| compound | symmetry | theory | remark | calculated VBM–CBM gap [eV] | expt. |
|---|---|---|---|---|---|
| Cl6Na3Sc | No. 148 | r²SCAN+rVV10 | - | 4.57 | - |
| Y2W3O12 (yttrium tungstate) | No. 167 | hybrid DFT (HSE06) | - | 6.17 | - |
| As2CsIr2Pr3Ru6Si6 | No. 115 | DFT (r2SCAN) | 4f levels left out | 0.00 | - |
| Bi2S2Se | No. 62 | hybrid DFT (HSE06) | - | 1.63 | - |
| Ba8CoFe3S16 | No. 6 | hybrid DFT (HSE06) | - | 0.00 | - |
| Bi2Te3 (bismuth(III) telluride) | No. 12 | r²SCAN+rVV10 | - | 0.34 | Bi2Te3 (rhombohedral tetradymite, R-3m): band gap = 0.17 eV |
| Ba2FInO5Zr | No. 99 | hybrid DFT (HSE06) | - | 3.80 | - |
| Bi2Sr4Te | No. 122 | hybrid DFT (HSE06) | - | 1.53 | - |
| Er3Ge2Rh2Si | No. 63 | DFT (r2SCAN) | 4f levels left out | 0.00 | - |
| O10Si4Ti | No. 82 | hybrid DFT (HSE06) | - | 6.40 | - |
| Ca5Y2O8 | C2/m | hybrid DFT (HSE06) | - | 5.44 | - |
| C3GaZr4 | No. 194 | DFT (r2SCAN) | - | 0.00 | - |
| Al3O4(OH) | P-1 | hybrid DFT (HSE06) | - | 7.47 | - |
| BeO2Zn | No. 26 | G0W0 with spin-orbit coupling | - | 5.29 | - |
| Ca4N4Ti | No. 2 | hybrid DFT (HSE06) | - | 2.49 | - |
| S4Tl4Zr | No. 114 | DFT (r2SCAN) | - | 2.11 | - |
| CaKSrTe4Y | No. 160 | hybrid DFT (HSE06) | - | 0.80 | - |
| MnO2 (manganese dioxide) | No. 61 | hybrid DFT (HSE06) | - | 2.23 | MnO2 (phase not stated): band gap = 0.25 eV |
| CaGa2Rh3 | No. 191 | DFT (PBEsol) | - | 0.00 | - |
| CaLi2Mo6Se8 | No. 2 | hybrid DFT (HSE06) | - | 1.81 | - |
| Tl2WO6 | P321 | hybrid DFT (HSE06) | - | 2.51 | - |
| Co2KP2 | No. 139 | DFT (r2SCAN) | - | 0.00 | - |
| N2Na2Ti | No. 15 | GW (G0W0 from r²SCAN) | - | 3.32 | - |
| Cl3GeTl | No. 19 | hybrid DFT (HSE06) | - | 3.74 | - |
| YSi2 | P42/mmc | DFT (r2SCAN) | - | 0.00 | YSi2 (phase not stated): band gap = 0 eV (metallic, no gap) |
| HfN2Zn | No. 156 | an optimally tuned hybrid with spin-orbit coupling | - | 3.34 | - |
| ScNbO4 (scandium niobate) | No. 119 | hybrid DFT (HSE06) | - | 3.48 | ScNbO4 (monoclinic wolframite-type, P2/c): band gap = 4.8 eV (powder, UV-vis diffuse reflectance) |
| Al2Ba2GeLi2Mg2N8Si | No. 5 | DD-r²SCANH with spin-orbit coupling | - | 4.29 | - |
| S6Sc5Tl | No. 164 | DFT (r2SCAN) | - | 0.00 | - |
| BaFeLaO5Zn | No. 99 | hybrid DFT (HSE06) | - | 2.17 | - |
| Li2TeO4 (lithium tellurate) | No. 60 | r²SCAN+rVV10 | - | 3.07 | - |
| AsBHf2O8 | No. 82 | DFT (r2SCAN) | - | 3.93 | - |